When unstrained NiAs (P63/mmc) is measured, the volume is 14.07 Å³/atom (diffraction).
Q: What does PET-MAD-S 1.6 (machine-learned potential) give for nickeline (NiAs) (space group P6<sub>3</sub>/mmc) (ε_[11-20] = +0.75%, uniaxial)?
A: The average volume per atom is 14 Å³ per atom.

Q: What does PET-OMAD-S+D3(BJ) (machine-learned potential) give for In<sub>4</sub>Ga<sub>4</sub>SSe<sub>7</sub> (space group P3m1) (P = 4 GPa)?
A: The average volume per atom is 23 Å³ per atom.

Task: estimate the PBE+U result for double perovskite Ca<sub>2</sub>NiOsO<sub>6</sub>.
Answer: average volume per atom 12 Å³ per atom

Task: estimate the MACE-MPA-0 (machine-learned potential) result for Ni2GeSi (space group P4/mmm).
Answer: average volume per atom 13 Å³ per atom